According to r2SCAN, the (001) surface of MnP-type CrP (Pnma) (5.9 Å film) (remark: doubtful) has a work function of 4.86 eV. At the PBEsol level, a NiAs-type SnCu(11-20) slab (6.2 Å thick film) shows a work function of 4.42 eV. At the r2SCAN level, a neutral Se vacancy in a sheet of ZrSSe (supercell size: 36 atoms) shows a work function of 4.99 eV. At the PBE level, a Ti2CN(1 1 0) slab (P4/mmm, tetragonal) (8.5 Å thick film) shows a work function of 3.56 eV. At the PBEsol level, an ordered Hf0.75Zr0.25N(0 1 0) slab (C2/m, monoclinic) (8.0 Å thick film) shows a work function of 3.57 eV. At the HSE03 level, a Ga3NAs2(1 0 0) slab (I-4m2, tetragonal) (7.6 Å thick film) (remark: doubtful: the step to a band edge, which was taken from another method's bands, may not hold here) shows a work function of 4.82 eV. According to PBEsol, a layered perovskite Sr2VO4(0 0 1) slab (19.2 Å thick film) has a work function of 1.94 eV. According to LDA, substitutional Si on the Sb site (next to 6 Se) in a sheet of Sb2Se2Te (-1.6% in-plane biaxial strain, 12.5% Si doping) (remark: doubtful) has a work function of 5.20 eV. At the LDA level, substitutional P on the Se site in a sheet of SiSSe (on 1 of 12 sublattice sites) (remark: doubtful) shows a work function of 5.91 eV. At the rev-vdW-DF2 level, a nanosheet of Fe2PCl (P4mm, tetragonal) (1-layer) (remark: doubtful) shows a work function of 4.91 eV. According to rev-vdW-DF2, the (010) surface of W3Ge2Si4 (Fmm2) (6.9 Å film) has a work function of 4.58 eV. At the AM05 level, a Ta2WMo2(1 0 0) slab (C2/m, monoclinic) (19.4 Å thick film) shows a work function of 3.55 eV. At the PBEsol level, the (110) surface of ScZrGa2 (Pmmm) (9.6 Å film) shows a work function of 3.98 eV. According to r2SCAN+SOC, the (110) surface of LaPt2Si2 (P4/nmm) (8.5 Å film) has a work function of 4.00 eV. According to r2SCAN, a W2MoSi6(0 1 0) slab (Fmmm, orthorhombic) (15.7 Å thick film) has a work function of 4.63 eV. At the WC level, a film with its surfaces parallel to the (100) planes of NbMnGe4 (t_film ≈ 8 Å, surface ∥ parent {001}_tet, Pb replacing the outermost Ge) shows a work function of 4.31 eV. At the r2SCAN+SOC level, a θ-tantalum nitride(11-20) slab (P-6m2, hexagonal) (10.3 Å thick film) shows a work function of 4.58 eV. In the lab, TaN (phase not stated) shows a work function of 4.3 eV (film, approximate, gate metal). According to PBEsol, the (1 1 0) face of tungsten digermanide (WGe2) (I4/mmm, tetragonal) (11.7 Å thick film) has a work function of 4.45 eV. At the vdW-DF level, the (11-20) surface of WC-type NbN (P-6m2) (5.9 Å film) shows a work function of 3.69 eV. As measured, NbN (phase not stated) has a work function of 3.92 eV. According to r2SCAN, the (100) surface of Hf3Ge2 (P4/mbm) (3.5 Å film) has a work function of 3.97 eV. According to PBE, a CoNiSi4(1 1 0) slab (C2/m, monoclinic) (10.8 Å thick film) has a work function of 4.99 eV. At the WC level, a film with its surfaces parallel to the (111) planes of silver (Ag) (~9 Å thick) shows a work function of 4.64 eV. At the PBEsol level, the (10-10) surface of CaCdPb (P-62m) (6.7 Å film) shows a work function of 3.37 eV. At the PBE level, a Ta3CN2(0 1 0) slab (Amm2, orthorhombic) (13.8 Å thick film) shows a work function of 4.43 eV. According to PBEsol, an ε-iron monosilicide(0 0 1) slab (P213, cubic) (4.4 Å thick film) (remark: doubtful) has a work function of 4.74 eV. At the optB86b-vdW level, a (11-20) film of Ti (about 7 Å thick) shows a work function of 3.37 eV. At the PBEsol level, a LaCoSi(1 0 0) slab (P4/nmm, tetragonal) (6.0 Å thick film) shows a work function of 2.95 eV. As measured, LaCoSi (P4/nmm) has a work function of 2.7 eV. According to PBE, a TiMoAl6(0 1 0) slab (C2/m, monoclinic) (3.8 Å thick film) has a work function of 4.22 eV. At the SCAN level, the (0 0 1) face of cesium monosilicide (CsSi) (Cmcm, orthorhombic) (11.7 Å thick film) shows a work function of 1.54 eV. At the PBEsol level, a HfMoN2(11-20) slab (P-6m2, hexagonal) (6.0 Å thick film) shows a work function of 3.98 eV. According to PBEsol, an ordered W0.5Mo0.5Si2(1 0 0) slab (C2/m, monoclinic) (3.9 Å thick film) has a work function of 4.59 eV. According to r2SCAN, a LaPd2Sb2(1 0 0) slab (P4/nmm, tetragonal) (9.3 Å thick film) has a work function of 4.20 eV.